Simulation summary

- TiSSe (Cm), on the lattice of VSSe: HSE06+D3(BJ) computed smallest direct gap 0.545 eV
- monoclinic C2H6Ca (P2_1/c, monoclinic): DFT-LDA computed smallest direct gap 3.005 eV
- orthorhombic HgBa2As2 (Cmc2_1, orthorhombic): GLLB-SC computed smallest direct gap 0.559 eV
- monoclinic C2H3AuClN (P2_1/m, monoclinic): GW (G0W0@r2SCAN) computed smallest direct gap 5.958 eV
- β-CuCNS (R3m, rhombohedral): AM05 computed smallest direct gap 2.437 eV [observed: CuCNS (rhombohedral beta-CuCNS, R3m): smallest direct gap 3.84 eV (film, UV-vis absorption)]
- orthorhombic C2N2Te3 (Pnma, orthorhombic): HSE06+D3(BJ) computed smallest direct gap 2.308 eV
- rhombohedral Sc4Ca2SrO9 (R32, rhombohedral): HSE computed smallest direct gap 5.652 eV
- orthorhombic Hf2PbSrO6 (Imm2, orthorhombic), under biaxial strain of -1.5% in the (100) plane: r²SCAN computed smallest direct gap 4.131 eV
- rhombohedral BaBiO3 (R-3): r²SCAN computed smallest direct gap 1.266 eV
- C40 chromium disilicide (P6_222, hexagonal): HSE computed smallest direct gap 1.471 eV [observed: smallest direct gap 0.67 eV (optical absorption)]
- tetragonal AuCs5O2Te (P4/mmm, tetragonal): HSE computed smallest direct gap 2.219 eV, median energy of the optical transitions 6.963 eV
- Ba3HfTi2O9 (Amm2), -2.25% biaxial strain in the (010) plane, other dimensions held: HSE computed smallest direct gap 4.062 eV
- tetragonal Pb2ZrBaO6 (P4mm, tetragonal): GGA-PBEsol computed smallest direct gap 1.302 eV
- hexagonal ZnS (zinc sulphide) (P6_3mc, hexagonal), P = 2.5 GPa: r²SCAN computed smallest direct gap 2.869 eV [observed: ZnS (β, F-43m) at ambient pressure: band gap 3.54 eV (300 K)]
- trigonal InBN2 (P3m1, trigonal), fixed GaBN2 cell: MGGAC computed smallest direct gap 1.975 eV
- orthorhombic Al2InP2As (Imm2, orthorhombic): HSE computed smallest direct gap 2.192 eV